DFT results

| formula | symmetry | system | theory | remark | calculated VBM–CBM gap [eV] | measured |
|---|---|---|---|---|---|---|
| cesium yttrium cadmium selenide (CsYCdSe₃) | Cmcm, No. 63 | (010) in-plane biaxial strain of +2%, no out-of-plane cell relaxation | HSE06@PBE | - | 2.93 | CsYCdSe3 (Cmcm): optical gap 2.54 eV (for light along the 11.1 Å axis, at an unstated temperature, by optical absorption, on a single crystal) |
| manganese mercury sulfide (MnHg₂S₃) | I-4m2, No. 119 | - | HSE | doubtful: the step to a band edge, which was taken from another method's bands, may not hold here | 1.34 | - |
| spinel ZnCr₂S₄ | - | - | WC | doubtful: the gap is so narrow that the bands may be crossed or inverted | 0.14 | - |
| lithium vanadium selenide (LiVSe₂) | R-3m, No. 166 | at a pressure of 4 GPa | GGA-PBE | - | 0.00 | - |
| perovskite KZnF₃ | Pm-3m, No. 221 | under uniaxial strain of -1.5% in the [001] direction | r²SCAN | - | 4.54 | - |
| strontium iodide (SrI₂) | Fm-3m, No. 225 | (001) in-plane biaxial strain of +3%, no out-of-plane cell relaxation | GGA-PBEsol | - | 2.96 | - |
| ordered CdS₀.₅Se₀.₅ | C2, No. 5 | - | HSE | - | 1.77 | - |
| cadmium zinc mercury telluride (Cd₄ZnHgTe₆) | Pm, No. 6 | - | r2SCAN+D3(BJ) | - | 0.88 | - |
| TiSSe | - | 2D form, using the SnSSe cell parameters | GGA-PBE | - | 0.61 | - |
| Al2InN3 | Immm | - | HSE03 | - | 3.55 | - |
| Pb3Ge2 | R-3m | - | rev-vdW-DF2 | - | 0.00 | - |
| Mg6ZnO7 | R-3m | - | HSE06+D4 | - | 5.40 | - |